compound; symmetry; system; method; remark; result; measured
orthorhombic La2Pt3Zn2; Cmcm, #63; -; r²SCAN; -; "bare conduction-electron plasma energy Ep 2.96 eV; unscreened plasma energy (minimum over polarisation directions) 2.84 eV; lowest plasmon frequency 12.67 eV; localized surface plasmon resonance quality factor −ε1/ε2 at 633 nm 0.17; solar energy absorption of an opaque layer 43 %; visible light transmittance of a 10 nm film 30 %"; -
tetragonal Pu3Zn22; I4_1/amd, #141; -; r²SCAN; -; volume 16 Å³/atom; volume = 16.59 Å³/atom (diffraction)
monoclinic C9H3N3; P2_1, #4; -; r2SCAN+rVV10; -; "E above hull 385 meV/atom; E_coh 5.78 eV/atom; crystal density 1.33 g/cm³"; -
monoclinic AlHf2Si; P2_1/m, #11; -; r²SCAN; -; electronic density of states at the Fermi level N(EF) 0.46 per eV per atom; -
trigonal AuPdSn2; P-3m1, #164; -; r²SCAN; metallic, and in good metals electrons carry most of the heat; "κel at room temperature from the Wiedemann–Franz relation 59 W/mK; K/G 3.50; longitudinal elastic wave velocity (vl) 3.67 km s⁻¹; transverse elastic wave velocity vt 1.67 km s⁻¹; Debye-averaged speed of sound 1.88 km s⁻¹; Debye temperature TD 202 K; κ_min 0.51 W/mK"; -
orthorhombic PSe2Y3; Immm, #71; -; r²SCAN; -; "average volume of yttrium atoms by Bader partitioning 15.7 Å3; average volume of phosphorus atoms by Bader partitioning 31.2 Å3; average volume of selenium atoms by Bader partitioning 31.6 Å3"; -
rhombohedral Br6Eu2Sn; R-3m, #166; -; r2SCAN+rVV10; -; D(EF) with spin-orbit interaction 0.28 per eV per atom; -
cubic HfNiSb; F-43m, #216; -; r²SCAN; -; "real permittivity ε′ at 633 nm 11; imaginary relative permittivity (2nk) at 633 nm 6.0"; -
monoclinic Ga4Ge4Sr3; C2/m, #12; -; r²SCAN; -; mean interband ε″ (800–2500 nm) 21; -
C9H10NO9Tb; P-1; -; r2SCAN+rVV10; -; "effective mass of electrons at an angle of 14° to [101] 12 m_0; conduction-band effective mass 5° off the ac-plane normal 27 m_0; effective electron mass at 16° to the a direction 49 m_0"; -
hexagonal Al5Ba2SnSr3; P-6m2, #187; 119Sn Mössbauer spectroscopy; r²SCAN; -; "isomer shift at Sn nuclei (CaSnO3 or SnO2 standard) 1.96 mm/s; QS(Sn) 0.19 mm/s; electric field gradient Vzz at Sn -2.33 ×10²¹ V/m²; asymmetry parameter of the electric field gradient at Sn 0.00"; -
tetragonal Co2La2O7; I-4, #82; -; HSE; -; computed band gap 0.7 eV; -